{"formula": "tetragonal DyBi2O4Cl", "sg": "P4/mmm, No. 123", "xc": "DFT (PBE)", "largest local magnetic moment (spin contribution) [Bohr magnetons]": 4.827}
{"formula": "rhombohedral GeGa2S4", "sg": "R-3m, No. 166", "case": "8 GPa", "xc": "rev-vdW-DF2", "atomic volume [Å3/atom]": 17.0}
{"formula": "La2OSe2", "case": "two-dimensional (2D) nanosheet", "xc": "hybrid DFT (HSE06)", "ionization energy [eV]": 5.21}
{"formula": "rhombohedral CuNiF3", "sg": "R-3c, No. 167", "xc": "DFT (r2SCAN)", "largest local magnetic moment (spin contribution) [Bohr magnetons]": 1.720}
{"formula": "rhombohedral Ga2ScAlN4", "sg": "R3m, No. 160", "xc": "PET-OMat-S (machine-learned potential)", "remark": "without LO-TO splitting", "highest optical phonon frequency at Γ [1/cm]": 687}
{"formula": "hexagonal Y2SSe2", "sg": "P-6m2, No. 187", "xc": "SCAN", "ΔHf [eV per atom]": -1.99}
{"formula": "cubic LiBaLaTeO6", "sg": "F-43m, No. 216", "case": "16 GPa", "xc": "DFT (PBEsol)", "remark": "doubtful", "hole effective mass mh* harmonically averaged over directions [m0]": 1.180}
{"formula": "Mn3Co3Sn2", "sg": "Amm2", "case": "-3% biaxial strain in the (001) plane, other dimensions held", "xc": "DFT (r2SCAN)", "remark": "doubtful", "energy difference ΔE with respect to the unstrained lattice [meV per atom]": 20.15, "mean in-plane stress (negative in compression) [GPa]": -7.617}
{"formula": "tetragonal WGe2", "sg": "I4/mmm, No. 139", "case": "+3% shear, axes [100] and [001]", "xc": "DFT (PBE)", "electronic density of states near the Fermi level (within about 0.2 eV) [states/eV per atom]": 0.273, "average Fermi velocity [10⁵ m/s]": 4.738, "energy difference ΔE with respect to the unstrained lattice [meV per atom]": 5.893, "shearing stress (τ) [GPa]": 4.137}
{"formula": "tetragonal YSc2InN4", "sg": "I-4m2, No. 119", "xc": "SevenNet-l3i5 (machine-learned potential)", "GH [GPa]": 101.4, "Young's modulus E in the Hill approximation [GPa]": 254.4, "single-crystal elastic constant C11 [GPa]": 300.0, "single-crystal elastic constant C12 [GPa]": 101.5, "single-crystal elastic constant C13 [GPa]": 113.5, "single-crystal elastic constant C33 [GPa]": 300.5}
{"formula": "orthorhombic Hf3ZrTiN5", "sg": "Imm2, No. 44", "case": "(001) biaxial strain, ε∥ = +1.5%, ε⊥ = 0", "xc": "DFT (r2SCAN)", "mean distance to the closest neighbouring atom [angstrom]": 2.239, "d_min(Zr–first shell) [angstrom]": 2.266, "largest Zr–ligand distance in the first coordination shell [angstrom]": 2.326}
{"formula": "tetragonal Fe2NiNO", "sg": "I4mm, No. 107", "case": "(100) biaxial strain, ε∥ = -2.4%, ε⊥ = 0", "xc": "DFT (PBE)", "electronic density of states near the Fermi level (within about 0.2 eV) [states/eV per atom]": 0.875, "DOS spin polarization near EF [%]": -45.80, "largest local magnetic moment (spin contribution) [Bohr magnetons]": 3.362, "energy difference ΔE with respect to the unstrained lattice [meV per atom]": 16.22, "mean in-plane stress (negative in compression) [GPa]": -10.77}
{"formula": "wolframite-type ScTaO4", "sg": "P2/c, No. 13", "xc": "DFT (r2SCAN)", "energy difference ΔE with respect to the P-4m2 phase [meV per atom]": -149.0}
{"formula": "orthorhombic HfSn3O8", "sg": "Cmmm, No. 65", "xc": "DFT (r2SCAN)", "largest Hf–ligand distance in the first coordination shell [angstrom]": 2.201}
{"formula": "Ba2AlSbO6", "sg": "P4/mmm", "xc": "MACE-MPA-0 (machine-learned potential)", "ΔHf [eV per atom]": -2.52}
{"formula": "trigonal BaSb2O6", "sg": "P-31m, No. 162", "measured": "a = 5.3, c = 5.75 Å (PbSb2O6 type)", "xc": "DFT (PBEsol)", "a-axis lattice constant [angstrom]": 5.335, "unit-cell edge length c [angstrom]": 5.750, "ρ [g/cc]": 5.587, "mean distance to the closest neighbouring atom [angstrom]": 2.085, "d_min(Ba–first shell) [angstrom]": 2.689, "largest Ba–ligand distance in the first coordination shell [angstrom]": 2.689}
{"formula": "Li2SrGa2", "sg": "I4/mmm", "case": "+3% biaxial strain in the (001) plane", "xc": "DFT (PBE)", "lowest optical-branch frequency at the BZ center (negative for an imaginary mode) [1/cm]": 67.74}
{"formula": "tetragonal Y2Sc5AlN8", "sg": "P4/mmm, No. 123", "xc": "PET-MAD-S 1.6 (machine-learned potential)", "bulk modulus B0 [GPa]": 181}
{"formula": "cubic RbF", "sg": "Fm-3m, No. 225", "case": "+1% uniaxial deformation along [110]", "measured": "unstrained RbF (Fm-3m): volume 22.43 Å³/atom (diffraction)", "xc": "DFT (PBE)", "atomic volume [Å3/atom]": 23.0}
{"formula": "tetragonal SrZrCu4Si4", "sg": "P4mm, No. 99", "case": "fixed SrZrPd4Si4 cell", "xc": "DFT (r2SCAN)", "electronic density of states near the Fermi level (within about 0.2 eV) [states/eV per atom]": 0.276}
{"formula": "WMoTe4", "case": "sheet", "xc": "DFT (r2SCAN)", "electron affinity [eV]": 3.77}
{"formula": "monoclinic InTe", "sg": "C2/m, No. 12", "case": "fixed InSe cell", "xc": "PET-MAD-S 1.6+D3(BJ) (machine-learned potential)", "GH [GPa]": 13.37, "Young's modulus E in the Hill approximation [GPa]": 37.02, "polycrystalline Poisson's ratio ν (Hill average)": 0.385}
{"formula": "orthorhombic BaSrZrTiO6", "sg": "Pmmm, No. 47", "case": "-2.4% [010] uniaxial strain, lateral dimensions fixed", "xc": "DFT (PBE)", "me* [m0]": 0.60}
{"formula": "quartz (SiO2)", "sg": "P3221, No. 154", "case": "(0001) biaxial strain, ε = +1%", "measured": "unstrained SiO2 (P3121): volume 12.62 Å³/atom (diffraction)", "xc": "DFT (LDA)", "atomic volume [Å3/atom]": 12.5}
{"formula": "tetragonal Al2AsSb", "sg": "P-4m2, No. 115", "case": "(001) biaxial strain, ε = +3%", "xc": "PBEsol0", "calculated band gap Eg [eV]": 1.77}
{"formula": "orthorhombic Ba2CuCrF8", "sg": "Fmmm, No. 69", "xc": "DFT (PBE)", "a-axis lattice constant [angstrom]": 8.640, "cell parameter along the b axis [angstrom]": 8.653, "unit-cell edge length c [angstrom]": 11.19, "ρ [g/cc]": 4.307, "mean distance to the closest neighbouring atom [angstrom]": 2.075, "d_min(F–first shell) [angstrom]": 1.937}
{"formula": "Pb2HfTiO6", "sg": "P4mm", "xc": "rSCAN", "hole effective mass mh* harmonically averaged over directions [m0]": 0.548, "energy difference ΔE with respect to the Pmm2 phase [meV per atom]": -5.93}
{"formula": "In3Al2GaSe4Te2", "case": "two-dimensional (2D) nanosheet, uniaxial strain of +0.75% parallel to the shortest primitive vector", "xc": "PBE+D4", "electron affinity [eV]": 4.05}
{"formula": "Ca2NI", "sg": "R-3m", "case": "-1% uniaxial strain along [11-20]", "xc": "PBEsol+D3(BJ)", "atomic volume [Å3/atom]": 21.1}
{"formula": "rhombohedral CoNiTi2O6", "sg": "R3, No. 146", "xc": "DFT (PBE)", "remark": "doubtful: it includes the strain energy of another functional's geometry", "ΔHf [eV per atom]": -2.05}
{"formula": "orthorhombic MgCoO2", "sg": "Pmmm, No. 47", "case": "(100) biaxial strain, ε = +2%", "xc": "DFT (LDA)", "calculated band gap Eg [eV]": 0.00}
{"formula": "Cd3ZnBr8", "case": "two-dimensional (2D) nanosheet", "xc": "DFT (LDA)", "ionization energy [eV]": 7.18}